Simulation summary

CrIrCoPb (F-43m, No. 216) | DFT-PBE | cell volume per atom 15.6 Å³ per atom
GaAlP2 (Pm) | DFT-PBEsol | average nearest-neighbor distance around Al (CN = 4) 2.364 angstrom
ordered Mg0.5Cd0.5S0.5Se0.5 (P3m1, No. 156), (11-20) surface, 6.3 Å film | DFT-PBE (remark: doubtful: it includes the strain energy of another functional's geometry) | surface energy 0.39 J/m²
Ge3C (P63mc, No. 186), (10-10) surface, 12.5 Å film | DFT-PBEsol | mean distance to the closest neighbouring atom 2.111 angstrom | film thickness (nucleus to nucleus) 11.08 angstrom | minimum distance between any two atoms 1.855 angstrom
ordered Cs0.5K0.5F (P4/mmm, No. 123) | PET-MAD-S 1.6 (machine-learned potential) | maximum phonon frequency at Γ (simulation cell) 214.2 1/cm
ordered Ge0.75Sn0.25 (P-3m1, No. 164) | MACE-MPA-0 (machine-learned potential) | cell volume per atom 26.3 Å³ per atom
InGa2SbAs2 (P3m1, No. 156), neutral Ga_As center (next to 3 Ga and 1 In), 24-atom cell | DFT-PBEsol | DOS near E_F (about ±0.4 eV) 0.235 states/eV per atom
Li2PbGeSe4 (I-4, No. 82), Sn_Pb center, 1 in 4 | SevenNet-l3i5 (machine-learned potential) | energy of substitution 0.43 eV
KIn2Ga2 (I4/mmm), (100) surface, 11.5 Å film | DFT-PBEsol | surface energy 0.56 J/m²
In3P2As (P-3m1) | GFN1-xTB (tight binding) | elastic constant C44 93.17 GPa | VRH Poisson's ratio 0.301
rock-salt CaS (Fm-3m), (001) surface, 5.6 Å film | DFT-PBEsol | surface energy 0.48 J/m²
ordered Ge0.5Si2.5C (Amm2, No. 38) | WC | DOS near E_F (about ±0.4 eV) 0.167 states/eV per atom
HfWN2 (P-6m2), neutral B interstitial, 32-atom cell, from the pure elements | SevenNet-0 (machine-learned potential) | formation enthalpy -2.19 eV
GaSb, (110) surface, 11.0 Å film | revPBE | ionization potential (IP) 4.45 eV; vs measured: ionisation energy = 4.91 eV ((110) face)
ordered TiS0.5Te1.25Se0.25, isolated sheet | DFT (LDA) (remark: doubtful: the cell and its end members may not have kept one structure) | mixing enthalpy ΔH_mix with respect to Ti2SSe3 and Ti2STe3 in the same 2D structure -2.075 meV/atom
NaInW2O8 (P2, No. 3) | HSE06+D3(BJ)-ATM | calculated largest E_g near the Fermi energy 4.677 eV | calculated ε(lowest unoccupied) − ε(highest occupied) 4.677 eV
InGa3O6 (Cm), neutral Ga vacancy (site 1 of 3), 30-atom cell | DFT-PBE | net spin magnetisation per cell 3 μB | maximum local spin moment 0.542 μB
CaAl2Si2 (P-3m1, No. 164) | DFT-PBEsol | a-axis lattice constant 4.135 angstrom | length of lattice vector c 6.987 angstrom; vs measured: a = 4.137, c = 7.131 Å (trigonal CaAl2Si2-type, 298 K, single crystal X-ray diffraction)
ZnSnO3 (C2/m, No. 12), (100) surface, 12.6 Å film | HSE06@PBE | E_vac − E_CBM 5.35 eV
layered perovskite LiLaTiO4 | DFT-PBE | calculated minimum direct band gap 2.445 eV
ZrTa2C3 (P-3m1, No. 164), neutral V_C center (next to 3 Ta and 3 Zr), 24-atom cell | DFT-PBEsol | DOS near E_F (about ±0.4 eV) 0.310 states/eV per atom
orthorhombic IrSi, (001) surface, 6.3 Å film | DFT-r2SCAN | DOS near E_F (about ±0.2 eV) 0.439 states/eV per atom
Mo2SeTe3 (Pm), sheet, 1 layer | r²SCAN+rVV10 | calculated E_gap 0.00 eV
ordered Cs0.5Li0.5Cl (P4/nmm, No. 129) | PET-OMat-S (machine-learned potential) | elastic constant C44 4.69 GPa | VRH Poisson's ratio 0.329
ordered Zn2Ge0.5Si0.5O4 (I-4, No. 82) | LAK | calculated largest E_g near the Fermi energy 3.065 eV | calculated ε(lowest unoccupied) − ε(highest occupied) 3.065 eV
ordered GaSe0.75S0.25 (P3m1, No. 156) | HSE06@PBE | calculated largest E_g near the Fermi energy 1.635 eV | calculated ε(lowest unoccupied) − ε(highest occupied) 1.635 eV
ordered W0.5Mo0.5S0.25Se1.75 (Cm, No. 8), neutral V_Mo center (site 1 of 2), 24-atom cell, from the pure elements | MACE-MPA-0+D3(BJ) (machine-learned potential) | formation enthalpy 3.88 eV
marcasite FeTe2, (001) surface, 7.8 Å film | DFT-r2SCAN (remark: doubtful: the gap is so narrow that the bands may be crossed or inverted) | calculated minimum direct band gap 0.140 eV
WC-type NbN (P-6m2), (11-20) surface, 11.8 Å film | DFT-r2SCAN | DOS near E_F (about ±0.2 eV) 0.396 states/eV per atom
Ca3Ag3P2As (P-62m), (10-10) surface, 6.0 Å film | DFT (LDA) | calculated E_gap 0.00 eV
TiSSe (P3m1, No. 156) | PBE+D3(BJ) | a-axis lattice constant 3.418 angstrom | length of lattice vector c 5.745 angstrom | ρ_calc 4.541 g cm⁻³ | mean distance to the closest neighbouring atom 2.449 angstrom | average nearest-neighbor distance around Se (CN = 3) 2.554 angstrom
SnSb2Te4 (R-3m), sheet, 1 layer | r²SCAN+rVV10 | electron effective mass 0.11 mₑ